Measurements on Al2IrLi (Fm-3m) find a = 6.006 Å (diffraction). DFT-PBEsol gives Al2IrLi [Fm-3m, no. 225] a unit-cell parameter a of 5.993 Å.